Simulation summary

Compound & Symmetry & Case & measured & Method & Remark & Result \\
\hline
Fe5Co2Pt & R3m & +3% biaxial strain in the (0001) plane & - & r2SCAN & - & volume 12.7 Å³ per atom \\
Ag$_2$HgSnSe$_4$ & No. 31 & - & volume 27.13 Å³/atom (diffraction) & MACE-MPA-0 (machine-learned potential) & - & volume 29.3 Å³ per atom \\
Hf6C3N & C2 & - & - & HSE06 & - & density of states within about 0.2 eV of the Fermi level 0.321 states/eV per atom \\
Zr$_3$GaC & No. 221 & - & - & HSE06 & - & formation energy -0.66 eV per atom \\
thoreaulite (Ta$_2$SnO$_6$) & - & (010) plane strained biaxially by -4.5% & - & HSE06 & - & theoretical band gap 2.77 eV \\
FePtGa$_2$ & No. 123 & - & - & r2SCAN & doubtful: it relaxed to a cell whose proportions differ from the given one's by over 8% & density of states within about 0.2 eV of the Fermi level 0.417 states/eV per atom; mean Fermi velocity 5.343 10⁵ m/s; spin polarisation near the Fermi level -4.23 %; largest spin moment on one atom 2.441 μB \\
Sr$_3$Fe$_2$O$_4$Cl$_2$ & No. 139 & - & - & HSE06 & - & theoretical band gap 0.00 eV \\
Al$_4$CO$_4$ (aluminium tetraoxycarbide) & No. 36 & (001) plane strained biaxially by +2% & - & evGW0@PBEsol & - & theoretical band gap 5.87 eV \\
SrPdFeAl$_5$ & No. 44 & - & - & PBEsol & - & longitudinal speed of sound in a polycrystal 5.420 km/s; transverse speed of sound in a polycrystal 3.058 km/s; elastic Debye temperature 386.4 K \\
Pb$_2$SnNb$_3$O$_9$ & No. 65 & - & - & r2SCAN & - & density of states within about 0.4 eV of the Fermi level 0.365 states/eV per atom \\
Li$_9$BiSb$_2$ & No. 71 & (001) plane strained biaxially by +0.75% & - & HSE06 & - & theoretical smallest direct gap 1.152 eV; hole mass (harmonic mean over directions) 0.260 m_e; energy relative to the unstrained cell 0.556 meV/atom; mean in-plane stress, positive in tension 0.659 GPa \\
UAg$_{2}$F$_{6}$ & P-62m & - & - & HSE06 & - & volume 14.3 Å³ per atom \\
C$_{18}$H$_{10}$Cl$_2$O$_2$S$_2$ & No. 2 & at a pressure of 4 GPa & C18H10Cl2O2S2 (P-1) at ambient pressure: optical gap 2.08 eV (295 K, optical spectroscopy) & HSE06+D3 & - & theoretical smallest direct gap 1.880 eV \\
VPdAu & No. 47 & - & - & LDA & - & density of states within about 0.2 eV of the Fermi level 0.799 states/eV per atom \\
PSF$_3$ (trifluorophosphine sulfide) & No. 31 & at a pressure of 2 GPa & - & r2SCAN+D3(BJ) & - & volume 15.6 Å³ per atom \\
Sr$_3$V$_2$O$_8$ (strontium orthovanadate) & No. 166 & (0001) plane strained biaxially by -1.5% & unstrained Sr3V2O8 (R-3m): volume 14.10 Å³/atom (diffraction) & r2SCAN & - & volume 13.8 Å³ per atom \\
C15 PuNi2 & Fd-3m & - & - & PBEsol & without LO-TO splitting & highest zone-center phonon 306 cm⁻¹ \\
double perovskite Ba$_2$LuRuO$_6$ & - & - & - & HSE06 & - & theoretical band gap 2.07 eV \\
Rb$_2$TeCl$_4$Br$_2$ & No. 139 & +1.6% [110] uniaxial strain & - & HSE06 & - & volume 33.7 Å³ per atom \\
Sn$_3$Se$_2$Te & No. 36 & - & - & CAM-B3LYP & doubtful & theoretical band gap 2.88 eV \\
FrLiHgTe2 & I-4m2 & - & - & WC & - & electron effective mass 0.09 electron masses \\
wolframite-type InVO4 & P2/c & - & - & r2SCAN & doubtful & electron effective mass 2.84 electron masses \\
AgZnNbO4 & I-4 & -0.75% biaxial strain in the (001) plane & - & r2SCAN & - & volume 16.4 Å³ per atom \\
ordered Na$_{0.25}$Li$_{0.75}$TaO$_3$ & No. 204 & - & - & SevenNet-l3i5 (machine-learned potential) & - & formation energy -2.68 eV per atom \\
BaPdF5 & Immm & -0.5% biaxial strain in the (001) plane & - & PBEsol+DMFT & - & largest lasting moment of a d shell in the paramagnet 0.874 μB; largest instantaneous moment of a d shell 1.157 μB \\
Sc6BC & P2/m & +0.8% biaxial strain in the (001) plane & - & N12 & - & density of states within about 0.2 eV of the Fermi level 1.323 states/eV per atom \\
HfIr & P4/mmm & on the lattice of NbIr & - & LDA & - & elastic constant C13 293.9 GPa; elastic constant C33 433.1 GPa; elastic constant C44 77.60 GPa; Poisson's ratio (Hill average) 0.406; longitudinal speed of sound in a polycrystal 4.520 km/s; transverse speed of sound in a polycrystal 1.799 km/s \\
PtAlO$_4$ & No. 47 & - & - & PBEsol & - & density of states within about 0.4 eV of the Fermi level 0.506 states/eV per atom; energy relative to the I41md order 122.3 meV/atom \\
V$_2$MoSn & No. 40 & (010) plane strained biaxially by +1.5% & - & BEEF-vdW & doubtful: the average over energy may be far from the value at the Fermi level itself, and can even change the other way & density of states within about 0.2 eV of the Fermi level 0.681 states/eV per atom \\
Mg$_5$ZnSTe$_5$ & No. 156 & - & - & r2SCAN+SOC & - & formation energy -1.03 eV per atom \\
HfTiNbGe & No. 99 & - & - & PET-MAD-S 1.6 (machine-learned potential) & - & formation energy -0.35 eV per atom \\
tetragonal bismuth(III) oxybromide & No. 129 & - & BiOBr (layered BiOBr, P4/nmm): refractive index 2.2 (nanostructure, at 1550 nm, in the basal plane, spectral ellipsometry) & HSE06+D3 & - & onset of strong absorption (10 per μm) 4.409 eV; reflectance at 589 nm 17.10 %; refractive index at 589 nm 2.410; extinction coefficient at 589 nm 0.000; refractive index at 193 nm 2.478; extinction coefficient at 193 nm 2.183 \\